First-principles data

TiMo2Se6 (P3m1) by HSE06+D3(BJ) => volume 19.3 Å³ per atom
o-hafnium oxide (Pca21, no. 29), -1.5% uniaxial deformation along [001] by PET-MAD-S 1.6 (machine-learned potential) => volume 11.0 Å³ per atom; vs measured: unstrained HfO2 (P21/c): volume = 11.53 Å³/atom (diffraction)
CoSiN2 (P63/mmc, no. 194) by LDA => volume 9.2 Å³ per atom
Zn3AuMg2 (R-3m, no. 166) by AM05 => volume 16.4 Å³ per atom
La2PdCu3 (Pmm2) by PET-OMat-S (machine-learned potential) => volume 21.4 Å³ per atom
ZnCaSi (I41md, no. 109) by r²SCAN => volume 21.1 Å³ per atom
CoNiP (P4/nmm) by r2SCAN+rVV10 => volume 10.9 Å³ per atom
BSi2As (I-42d), -1.5% biaxial strain in the (001) plane by r²SCAN => volume 15.9 Å³ per atom
ditungsten nitride (W2N) (P63/mmc, no. 194), (10-10)-plane biaxial strain: +3% by r²SCAN => volume 12.5 Å³ per atom
InAgRb2Br4 (P2/m, no. 10) by MACE-MPA-0 (machine-learned potential) => volume 38.2 Å³ per atom
InAgZn2Te4 (I-42m, no. 121) by r²SCAN => volume 31.2 Å³ per atom
CaMgAl2 (Fm-3m) by MS0 => volume 22.1 Å³ per atom